First-principles data

Calculations on trigonal Cd5HgSe2Te4 (space group P3m1, No. 156) with PBE+D4 yield an enthalpy of formation of -0.35 eV atom⁻¹.

Calculations on chromite (Cr2FeO4) ((001) biaxial strain, ε = -1%) with PBEsol (remark: doubtful) yield a N(E) within ~0.4 eV of EF of 0.452 states/eV per atom and a spin polarization near the Fermi level of 84.25 %.

With WC, we obtain for InAlPSb (space group P-4m2) a lowest optical phonon frequency at Γ (imaginary shown as negative) of 44.48 cm^-1.

Calculations on trigonal LuO3Y (space group P3m1, No. 156) with GW (G₀W₀@PBE) (remark: doubtful) yield a theoretical smallest valence-to-conduction band gap at the same k-point of 4.419 eV.

With PET-OMAD-S (machine-learned potential), we obtain for gamma AlTi (remark: without LO-TO splitting) a highest optical phonon frequency at Γ of 304 cm^-1.

Calculations on trigonal AlP3Sb2 (space group P3m1, No. 156) with PET-OMat-S (machine-learned potential) yield an average volume per atom of 29.4 Å³ per atom.

With HSE06, we obtain for an atomically thin sheet of BaF8PbSn2 (strained +3% along both in-plane axes) an electron affinity of 1.37 eV.

Calculations on Cd2SnGeAs4 (space group Aem2) with PET-OMat-S (machine-learned potential) yield a Hill-averaged shear modulus GH of 21.86 GPa, an E_Hill of 56.56 GPa, a Γ-point frequency of the computational cell's topmost phonon branch of 251.3 cm^-1, an energy relative to the I-4 ordering of 29.04 meV atom⁻¹, a ν (Hill average) of 0.293 and a speed of sound (longitudinal, polycrystalline) of 3.768 km s⁻¹.

With PBEsol, we obtain for tetragonal AuKMnS2 (space group I-4m2, No. 119) (remark: not the ground state) an enthalpy of formation of -0.53 eV atom⁻¹.

With LDA, we obtain for HgMnSSe (space group Cm) a net spin moment of 0.00 μB per atom.

Calculations on monoclinic AlB2GaN4 (space group Cm, No. 8) ([001] axis strained uniaxially by +3%) with PBE0@PBE yield a theoretical E_gap of 5.65 eV.

With vdW-DF2, we obtain for shandite-type Ni3S2Sn2 ((11-20) biaxial strain, ε = +2%) a theoretical E_gap of 0.00 eV. Experimentally, unstrained Ni3S2Sn2 (R-3m) has a band gap of 0 eV (metallic, no gap).

Calculations on monoclinic B9La7Ni2Os2 (space group C2/m, No. 12) with PBE yield an enthalpy of formation of -0.13 eV atom⁻¹.

Calculations on tetragonal MoPd3Si3W2 (space group I4mm, No. 107) (using the W2MoGe3Si3 cell parameters) with MS2 yield a N(E) within ~0.2 eV of EF of 0.869 states/eV per atom.

Calculations on GeSi7 (space group Pm) with PBEsol (remark: without LO-TO splitting) yield a highest optical phonon frequency at Γ of 497 cm^-1.

Calculations on rhombohedral Li2NbO6Ta (space group R-3, No. 148) with PBEsol yield a hole effective mass mh* harmonically averaged over directions of 1.764 m₀.

With r2SCAN+rVV10, we obtain for orthorhombic Se2Si ((001) biaxial strain, ε = -0.75%) an electron effective mass of 0.62 m₀.

With r²SCAN, we obtain for tetragonal Ag2HgSiTe4 (space group I-42m, No. 121) an enthalpy of formation of -0.14 eV atom⁻¹.

Calculations on trigonal Pt3Se10Sn2 (space group P-3m1, No. 164) with PBE+D3(BJ) yield an enthalpy of formation of -0.37 eV atom⁻¹.

With SevenNet-0 (machine-learned potential), we obtain for HfTi3N4 (space group C2/m) (+2.4% biaxial strain in the (100) plane) an average volume per atom of 10.4 Å³ per atom.

Calculations on tetragonal Ca2OS (space group P4/mmm, No. 123) with PBEsol yield a second-order elastic constant C13 of 32.03 GPa, a second-order elastic constant C33 of 164.4 GPa, a second-order elastic constant C44 of 44.74 GPa, a ν (Hill average) of 0.215, a speed of sound (longitudinal, polycrystalline) of 7.126 km s⁻¹ and an aggregate shear-wave velocity VS of 4.291 km s⁻¹.

Calculations on trigonal Ga3InSe2Te2 (space group P3m1, No. 156) ((0001) biaxial strain, ε = -0.8%) with PBE+D3(BJ) yield an energy difference ΔE with respect to the unstrained lattice of 1.103 meV atom⁻¹ and an avg. in-plane stress (+ = tension) of -0.721 GPa.

With MACE-MPA-0 (machine-learned potential), we obtain for rhombohedral NiPd (space group R-3m, No. 166) an average volume per atom of 13.4 Å³ per atom.

With LDA, we obtain for hexagonal C2MnV (space group P-6m2, No. 187) ([0001] axis strained uniaxially by -1%) an average volume per atom of 8.0 Å³ per atom.

Calculations on hexagonal NZr (space group P63/mmc, No. 194) ((0001) biaxial strain, ε = +3%) with LDA (remark: without LO-TO splitting) yield a highest optical phonon frequency at Γ of 653 cm^-1.

With PET-OMAD-S (machine-learned potential), we obtain for trigonal CdMgSSe (space group P3m1, No. 156) a lowest optical phonon frequency at Γ (imaginary shown as negative) of 30.28 cm^-1.

Calculations on trigonal AlInN2 (space group P3m1, No. 156) ((0001) biaxial strain, ε = +3%) with PBEsol yield an average volume per atom of 13.4 Å³ per atom.

With optB86b-vdW, we obtain for face-centered cubic Pd a second-order elastic constant C44 of 69.15 GPa. In the lab, it shows a C44 of 71.7 GPa (fcc, 298 K).

With r²SCAN, we obtain for Cr2TaNbO8 (space group Amm2) a theoretical E_CBM − E_VBM over the mesh k-points only (may exceed the true Eg, taken as 0 if below 0.1 eV) of 1.09 eV.

Calculations on rhombohedral Nb3P5Ta2 (space group R-3m, No. 166) with PET-OMAD-S (machine-learned potential) yield a lowest optical phonon frequency at Γ (imaginary shown as negative) of -48.96 cm^-1.

Calculations on rhombohedral Al3InO6 (space group R3, No. 146) ((10-10) biaxial strain, ε = +1.5%) with PBEsol (remark: doubtful) yield a hole effective mass mh* harmonically averaged over directions of 1.672 m₀.

Calculations on trigonal BiNb2S4Sb (space group P-3m1, No. 164) with PET-OMAD-S (machine-learned potential) yield a lowest optical phonon frequency at Γ (imaginary shown as negative) of 19.36 cm^-1.